At the SevenNet-0 (machine-learned potential) level, LiAg2O6 (P321) (remark: doubtful: it relaxed to a cell whose proportions differ from the given one's by over 8%) shows a cell volume per atom of 10.5 Å3/atom.
According to PBEsol+D3(BJ), Al5InN6 (aluminum indium nitride) (P31m, No. 157) (biaxially strained by +3% in the (0001) plane) has a cell volume per atom of 11.4 Å3/atom.
At the PBEsol level, Au4Pd5Sn3 intermetallic (P3m1, No. 156) shows a cell volume per atom of 16.9 Å3/atom.
At the r2SCAN+SOC level, IrO2 (iridium oxide) (P42/mnm, No. 136) (uniaxial strain ∥ [110]: -3%) shows a cell volume per atom of 10.4 Å3/atom. When unstrained IrO2 (P42/mnm) is measured, the volume is 10.68 Å³/atom (diffraction).
At the PBE level, PbZnS2 (R-3m) shows a cell volume per atom of 21.4 Å3/atom.
At the PBEsol level, Zn2Cd4SSe5 (P3m1, No. 156) shows a cell volume per atom of 25.7 Å3/atom.
At the PBEsol level, HgZn7Te8 (mercury zinc telluride) (Pm, No. 6) shows a cell volume per atom of 28.7 Å3/atom.
According to PET-MAD-S 1.6 (machine-learned potential), rock-salt SnP has a cell volume per atom of 21.4 Å3/atom.
According to rev-vdW-DF2, WNbS2Se2 (Cm, No. 8) has a cell volume per atom of 20.0 Å3/atom.
At the MACE-MPA-0 (machine-learned potential) level, Tl3I2Br (P-6m2, No. 187) shows a cell volume per atom of 43.4 Å3/atom.
At the PBEsol+D3(BJ)+SOC level, zinc-blende ZnSe (F-43m, No. 216) shows a cell volume per atom of 21.8 Å3/atom. In the lab, it shows a volume of 22.76 Å³/atom (diffraction).
At the optB88-vdW level, Bi4SeTe5 (R-3m) shows a cell volume per atom of 35.7 Å3/atom.